{"compound": "PbCd5S6", "space_group": "Pm, #6", "system": "neutral interstitial S, 24-atom supercell", "method": "RS-DDH", "calculated widest gap near the Fermi level [eV]": 1.921, "calculated gap between filled and empty levels [eV]": 1.921}
{"compound": "LiNbO3-type ZnGeO3", "space_group": "R3c, #161", "system": "Rh at the Ge position, 1 out of 8", "method": "GW (G₀W₀@r²SCAN)", "calculated widest gap near the Fermi level [eV]": 1.648, "calculated gap between filled and empty levels [eV]": 1.312}
{"compound": "KSe", "space_group": "P-62m, #189", "system": "neutral interstitial K, 36-atom supercell", "method": "HSE06", "calculated widest gap near the Fermi level [eV]": 1.123, "calculated gap between filled and empty levels [eV]": 0.000, "largest spin moment on one atom [μB]": 0.053}
{"compound": "MgCd2Se3", "space_group": "Cm, #8", "system": "As at the Se position (site 2 of 6), 1 out of 12", "method": "HSE06", "remark": "doubtful: the run may have ended in a false, metastable or unconverged electronic or spin state", "calculated widest gap near the Fermi level [eV]": 1.468, "net spin moment of the cell [μB]": 0.000, "largest spin moment on one atom [μB]": 0.000}
{"compound": "RbMg4P2As", "space_group": "P4/mmm, #123", "method": "DD-RSH-CAM", "calculated widest gap near the Fermi level [eV]": 2.111, "calculated gap between filled and empty levels [eV]": 2.111}
{"compound": "Mg3BN3", "space_group": "P63/mmc", "method": "B1WC", "calculated widest gap near the Fermi level [eV]": 2.485, "calculated gap between filled and empty levels [eV]": 2.485}
{"compound": "PbCdS2", "space_group": "Cm", "system": "Bi substituting for Pb (site 2 of 3), 8.33% Bi", "method": "r2SCAN", "calculated widest gap near the Fermi level [eV]": 1.303, "calculated gap between filled and empty levels [eV]": 0.000}
{"compound": "LiH3NI", "space_group": "P21", "method": "HSE06+D3(BJ)", "calculated widest gap near the Fermi level [eV]": 5.251, "calculated gap between filled and empty levels [eV]": 5.251}
{"compound": "CdZn2S3", "space_group": "Imm2, #44", "system": "neutral S vacancy (next to 1 Cd and 3 Zn), 30-atom supercell", "method": "HSE06", "calculated widest gap near the Fermi level [eV]": 2.706, "calculated gap between filled and empty levels [eV]": 2.706}
{"compound": "CsNa2SbSe4", "space_group": "I-42m, #121", "method": "HISS", "calculated widest gap near the Fermi level [eV]": 3.099, "calculated gap between filled and empty levels [eV]": 3.099}
{"compound": "Ca2MgS3", "space_group": "P-3m1, #164", "method": "PBEsol", "calculated widest gap near the Fermi level [eV]": 2.331, "calculated gap between filled and empty levels [eV]": 2.331}
{"compound": "15R-ZnS", "space_group": "R3m, #160", "system": "Te at the S position (site 1 of 5), 1 out of 15", "method": "DD-RSH-CAM", "calculated widest gap near the Fermi level [eV]": 3.605, "calculated gap between filled and empty levels [eV]": 3.605, "experiment": "undoped ZnS (phase not stated): band gap = 3.6 eV (300 K)"}
{"compound": "Cd4ZnTe5", "space_group": "I-4m2, #119", "system": "neutral Cd vacancy (site 2 of 2), 30-atom supercell", "method": "r2SCAN", "remark": "doubtful: the moment doesn't fit the electron count, so bands are partly filled on this k-mesh", "calculated widest gap near the Fermi level [eV]": 1.159, "calculated gap between filled and empty levels [eV]": 0.000, "experiment": "undoped Cd4ZnTe5 (alloy, F-43m): band gap = 1.57 eV (300 K, optical transmission cut-on)"}
{"compound": "Cu2Te2O5Cl2", "space_group": "P-4, #81", "system": "Br at the Cl position, 1 out of 8", "method": "PBEsol", "remark": "not the ground state", "calculated widest gap near the Fermi level [eV]": 1.185, "calculated gap between filled and empty levels [eV]": 0.169}
{"compound": "TiSn4S5Se5", "system": "neutral Se vacancy (site 1 of 5) in a sheet, 30-atom cell", "method": "HSE06", "calculated widest gap near the Fermi level [eV]": 0.980, "calculated gap between filled and empty levels [eV]": 0.980}
{"compound": "GeC", "space_group": "P-6m2, #187", "system": "Si at the Ge position (3-fold site), 1 out of 16", "method": "GFN1-xTB (tight binding)", "calculated widest gap near the Fermi level [eV]": 1.324, "calculated gap between filled and empty levels [eV]": 1.324}